{"formula": "La2PtPdP2", "sg": "P-6m2", "case": "+2% biaxial strain in the (0001) plane", "xc": "BLYP", "DOS near EF (about ±0.2 eV) [states/eV per atom]": 0.223, "strain energy [meV atom⁻¹]": 10.18, "mean in-plane stress σ∥ (positive = tensile) [GPa]": 3.686}
{"formula": "2H-tin disulfide", "sg": "No. 164", "case": "(10-10) plane strained biaxially by -0.8%", "xc": "HSE06+D3", "remark": "without LO-TO splitting", "ω_max(Γ) [cm⁻¹]": 355, "expt.": "unstrained SnS2 (P-3m1): highest zone-centre phonon = 339 cm⁻¹ (single crystal, room-temperature far-infrared reflectivity)"}
{"formula": "RuIr7", "sg": "Fm-3m", "xc": "PBEsol+SOC", "DOS near EF (about ±0.2 eV) [states/eV per atom]": 0.886}
{"formula": "Hf3VO8", "sg": "No. 71", "xc": "DFT-LDA", "magnetic moment [μB/atom]": 0.08}